DFT results

compound, case, functional, volume [Å³/atom], experiment
B1 strontium oxide, (001)-plane biaxial strain: -0.8%, GGA-PBEsol, 17, unstrained SrO (Fm-3m): volume 14.99 Å³/atom (diffraction)